Computed values

Hf2NbCr2N5 (R3m), -2% biaxial strain in the (0001) plane; DFT-LDA; out-of-plane strain ε_⊥ for the (0001) orientation: 2.004 %
CoPdCu (P3m1); MACE-MPA-0 (machine-learned potential); atomic volume: 13 Å³/atom
rock-salt RbI (Fm-3m); GW (G0W0@LDA); calculated band gap: 5.9 eV [expt.: band gap 6.1 eV (rocksalt)]
Sb4S3Se3, sheet, +2% biaxial strain in its plane; HSE; calculated minimum vertical band gap: 1.679 eV
Au2GaAl3 (Pmmm), at 9 GPa; GGA-PBE; a: 3.613 Å; unit-cell edge length b: 3.881 Å; length of lattice vector c: 7.564 Å; ρ: 8.528 g/cm3; average distance from each atom to its closest neighbor: 2.625 Å; minimum distance from Al to its nearest neighbors: 2.608 Å
Li2TaNbO6 (R3); PBEsol0; calculated band gap: 5.7 eV
β-trisilicon tetranitride, +2% uniaxial strain along [0001]; SevenNet-0 (machine-learned potential); atomic volume: 11 Å³/atom [expt.: unstrained Si3N4 (P63/m): volume 10.39 Å³/atom (150 K, diffraction)]
BiSbSe2Te (R3m), +2.4% biaxial strain in the (0001) plane; B3LYP; calculated minimum vertical band gap: 0.943 eV [expt.: unstrained BiSbSe2Te (tetradymite solid solution, R-3m): band gap 0.3 eV (77 K, scanning tunneling spectroscopy)]
AlB7N8 (Cmm2), -1% uniaxial strain along [100]; MACE-MPA-0+D3(BJ) (machine-learned potential) (remark: doubtful: it relaxed to a cell whose proportions differ from the given one's by over 8%); E_strain: 1.605 meV atom⁻¹; stress along the uniaxial loading direction (positive for tension): -4.973 GPa
B2NP (P3m1); rev-vdW-DF2; atomic volume: 11 Å³/atom
Cu2WS2Se2 (Fmm2); PBE+D3(BJ); atomic volume: 22 Å³/atom
L12 LuGa3; r²SCAN (remark: without LO-TO splitting); top zone-centre optical mode: 186 cm⁻¹
cubic perovskite lanthanum aluminium oxide, +1.6% uniaxial strain along [111], other dimensions held; r²SCAN; E_strain: 3.459 meV atom⁻¹; stress along the uniaxial loading direction (positive for tension): 6.707 GPa
TaCrMo2N4 (P-6m2); GGA-PBEsol; a: 2.821 Å; length of lattice vector c: 11.10 Å; ρ: 10.43 g/cm3; average distance from each atom to its closest neighbor: 2.122 Å; minimum distance from Ta to its nearest neighbors: 2.167 Å; maximum first-shell bond length around tantalum: 2.167 Å
AuAgIn (R3m); r²SCAN; formation enthalpy: 0.0 eV atom⁻¹
GeSi9 (R3m), -3% biaxial strain in the (0001) plane; GFN1-xTB (tight binding); atomic volume: 21 Å³/atom
cubic CaZrO3 (Pm-3m), at 1.5 GPa; rigid-ion Morse (force field) (remark: without LO-TO splitting); top zone-centre optical mode: 943 cm⁻¹
Zn5Se2Te3 (R3m), +2% biaxial strain in the (10-10) plane; GGA-PBE; atomic volume: 28 Å³/atom
PbTi2SnSe6 (P4/mmm); GGA-PBE; formation enthalpy: -0.5 eV atom⁻¹
h-BN (P63/mmc), -2.4% uniaxial strain along [11-20]; rev-vdW-DF2; E_strain: 14.09 meV atom⁻¹; stress along the uniaxial loading direction (positive for tension): -21.10 GPa
Ag (Fm-3m); EAM (force field); atomic volume: 17 Å³/atom [expt.: volume 17.06 Å³/atom (diffraction)]
wurtzite aluminium antimonide, -1.5% biaxial strain in the (0001) plane; GGA-PBEsol (remark: doubtful); average electronic part of the relative permittivity: 11.61; static refractive index n(0) averaged over directions: 3.408 [expt.: unstrained AlSb (F-43m): electronic permittivity 10.24; unstrained AlSb (zincblende, F-43m): refractive index 3.4 (at 785 nm)]
EuY2Ni (Pnma); PBE+U; largest local spin magnetic moment μ_spin: 6.770 Bohr magnetons
LiInO2 (I41/amd), -3.6% biaxial strain in the (001) plane; PBE+D3; E_strain: 21.50 meV atom⁻¹; average in-plane stress (tensile positive): -7.979 GPa